CsK3Cl4 (R-3m) (-2.4% uniaxial strain along [11-20]) was studied in PBE, where its directional harmonic mean hole mass ⟨1/m_h*⟩⁻¹ equals 1.874 m₀, its elastic strain energy equals 1.232 meV/atom and its uniaxial stress σ (positive in tension) equals -0.422 GPa.

Within rev-vdW-DF2, SiSeI2 (C2/m) (remark: doubtful) is found to have a unit-cell parameter a of 15.16 Å and a c lattice constant of 10.64 Å.

Within PBEsol, WNbSi4 (P21/m) (+2.4% biaxial strain in the (001) plane) is found to have a largest W–ligand distance in the first coordination shell of 2.718 Å and a lattice strain perpendicular to the (001) planes of -0.637 %.

Within PBEsol, SnCr3O8 (C2/m) (at 3 GPa) is found to have an average volume per atom of 10 Å³/atom.

cubic lutetium dihydride (-0.5% biaxial strain in the (111) plane) was studied in CHGNet 0.3.0 (machine-learned potential), where its lowest optical phonon frequency at Γ (imaginary shown as negative) equals 448.4 1/cm.

Within GFN1-xTB (tight binding), rutile (titanium(IV) oxide) (-0.75% uniaxial strain along [001]) is found to have a computed energy band gap of 1.5 eV. As measured, unstrained TiO2 (rutile, P42/mnm) has a band gap of 3.03 eV (bulk).

Within PBEsol, GaScO3 (R3c) (at 10 GPa) is found to have a computed energy band gap of 4.2 eV.

beta-gallium mononitride was studied in PBE, where its bulk modulus B_0 equals 183 GPa. Experiment gives GaN (wurtzite, P63mc) a bulk modulus of 187 GPa (high-pressure X-ray diffraction).

Within PBE, Ni2Pd5Co3 (P3m1) (+3% uniaxial strain along [11-20]) is found to have a density of electronic states g(E) within roughly 0.2 eV on either side of the Fermi level of 1.367 states/eV per atom, an electron spin polarization in an energy window around E_F of -67.88 %, a highest spin magnetic moment among all atomic sites of 2.022 Bohr magnetons, an elastic strain energy of 5.943 meV/atom and a uniaxial stress σ (positive in tension) of 4.349 GPa.

Within PBE, ZnMoCs2F6 (Fm-3m) is found to have a computed energy band gap of 0.0 eV.

Within LDA, InAl2N3 (I4/mmm) is found to have a computed lowest direct band-gap energy E_dir of 3.068 eV.

ZnMn2Se4 (Fd-3m) was studied in PBE, where its net magnetic moment μ equals 1.1 μB per atom.

Within SevenNet-l3i5+D3(BJ) (machine-learned potential), Ga5As2Sb3 (R3m) is found to have an average volume per atom of 26 Å³/atom.

Ga3P2N (Cmc21) (+2.4% uniaxial strain along [001]) was studied in PBEsol, where its average volume per atom equals 17 Å³/atom.

Within LDA, In2NP (R-3m) is found to have an E_f of 0.1 eV per atom.

HfO2 (P42/nmc) (-3.6% biaxial strain in the (001) plane) was studied in HSE06@PBE, where its computed lowest direct band-gap energy E_dir equals 6.442 eV. In the lab, unstrained HfO2 (phase not stated) shows a smallest direct gap of 5.9 eV.

cubic SrF2 (Fm-3m) was studied in PBEsol (remark: doubtful: it includes the strain energy of another functional's geometry), where its E_f equals -4.0 eV per atom. Experimentally, it has a formation enthalpy of -1216.3 kJ/mol, or -4.202 eV/atom (298 K).

diamond-cubic germanium was studied in r2SCAN, where its average volume per atom equals 23 Å³/atom. In the lab, it shows a volume of 22.64 Å³/atom (298 K, diffraction).

Within revPBE, PbSi3C2Ge2 (Cmm2) (-1% uniaxial strain along [001]) is found to have a density of electronic states g(E) within roughly 0.2 eV on either side of the Fermi level of 0.265 states/eV per atom.

Within MACE-MPA-0 (machine-learned potential), ordered Hf0.5Zr0.5Ni3 (P-6m2) is found to have an E_f of -0.5 eV per atom.

Within Tersoff (force field), 27R-carborundum (+0.75% uniaxial strain along [1-100]) is found to have an elastic strain energy of 0.813 meV/atom and a uniaxial stress σ (positive in tension) of 3.356 GPa.

BaTiO2S (P4/mmm) was studied in MACE-MPA-0 (machine-learned potential), where its average volume per atom equals 16 Å³/atom.

manganese(II) chromite (MnCr2O4) (I41md) was studied in WC, where its average electron effective mass equals 1.08 m₀.

WHfO5 (Pmn21) was studied in r2SCAN, where its average volume per atom equals 14 Å³/atom.

Within PBEsol, ordered CsGeBr1.5I1.5 (Cm) (-3.6% biaxial strain in the (001) plane) is found to have a lattice strain perpendicular to the (001) planes of 1.222 %.

Within PET-OMat-S (machine-learned potential), SnGe4Pb (P3m1) is found to have a lowest optical phonon frequency at Γ (imaginary shown as negative) of 31.12 1/cm.

NiFeB2 (Amm2) (+2% uniaxial strain along [010]) was studied in PBEsol, where its unit-cell parameter a equals 2.965 Å, its length of lattice vector b equals 2.909 Å, its c lattice constant equals 7.241 Å, its crystallographic density D_x equals 7.241 g/cc, its mean nearest-neighbour distance equals 1.940 Å and its minimum distance from Ni to its nearest neighbors equals 2.061 Å.

Within PBE, AgRb5Se3 (P-62m) is found to have a unit-cell parameter a of 9.288 Å, a c lattice constant of 5.129 Å, a crystallographic density D_x of 3.345 g/cc and a mean nearest-neighbour distance of 3.101 Å.

CrW2S6O3 (Cmmm) was studied in r2SCAN, where its density of electronic states g(E) within roughly 0.4 eV on either side of the Fermi level equals 0.374 states/eV per atom, its electron spin polarization in an energy window around E_F equals 39.12 % and its highest spin magnetic moment among all atomic sites equals 2.811 Bohr magnetons.

HfTeF2 (P4/mmm) was studied in PET-MAD-S 1.6 (machine-learned potential) (remark: without LO-TO splitting), where its ω_max(Γ) equals 395 1/cm.

ScZn2 (P6/mmm) (at 3 GPa) was studied in PBEsol, where its average volume per atom equals 16 Å³/atom.

Ag5FCl4 (I4/mmm) (+3% biaxial strain in the (100) plane, other dimensions held) was studied in PBEsol, where its mean nearest-neighbour distance equals 2.553 Å, its minimum distance from F to its nearest neighbors equals 2.453 Å and its largest F–ligand distance in the first coordination shell equals 2.678 Å.